Calculated properties

Task: estimate the PET-OMat-S (machine-learned potential) result for InGa3Al2N6 (Cm).
Answer: volume per atom 12 A^3/atom

Q: What does MACE-MPA-0 (machine-learned potential) give for ordered W0.5Mo0.5N (P-3m1) (-1% equibiaxial strain in (0001))?
A: The E(ε) − E(0) is 6.223 meV atom⁻¹ and the avg. in-plane stress (+ = tension) is -10.31 GPa.

Task: estimate the RPBE result for TiHf2TaSi4 (Pmmm).
Answer: DOS within ~0.2 eV of EF 0.528 states/eV per atom

Q: What does PET-OMAD-S+D3(BJ) (machine-learned potential) give for ordered In0.125Ga0.875Se0.5S0.5 (Cm)?
A: The formation energy from the elements is -0.6 eV/atom.

Task: estimate the vdW-DF2 result for α-Sn (remark: without LO-TO splitting).
Answer: top zone-centre optical mode 146 cm⁻¹
Experimentally, Sn (alpha (diamond cubic), Fd-3m) has a highest zone-centre phonon of 196.7 cm⁻¹ (film, 300 K, Raman mapping).

Task: estimate the PBE+D3(BJ) result for WTi3S3Se5 (Pm) (+0.75% equibiaxial strain in (001)).
Answer: volume per atom 20 A^3/atom

Task: estimate the MACE-MPA-0 (machine-learned potential) result for HgCuC2O6 (R-3).
Answer: C11 77.94 GPa, C12 167.6 GPa, C13 63.23 GPa, C33 112.8 GPa and C44 -6.67 GPa

Task: estimate the PET-OMat-S+D3(BJ) (machine-learned potential) result for BiVC2 (R3m) (remark: without LO-TO splitting).
Answer: top zone-centre optical mode 748 cm⁻¹

Task: estimate the DFT (PBE) result for MgHf2O5 (Cmcm) (+0.5% equibiaxial strain in (010)).
Answer: calculated bandgap energy 4.9 eV

Q: What does DFT (PBEsol) give for HfSn2SiO8 (Cmmm) (+3% equibiaxial strain in (001))?
A: The CBM effective mass is 0.28 m0.

Task: estimate the rev-vdW-DF2 result for Ge2InSbS5 (R3m).
Answer: volume per atom 22 A^3/atom

Q: What does MACE-MPA-0 (machine-learned potential) give for MgCd2S2Se (P3m1) (-0.8% equibiaxial strain in (11-20))?
A: The wavenumber of the lowest-lying optical phonon at the Brillouin zone centre (negative if imaginary) is 28.64 cm⁻¹.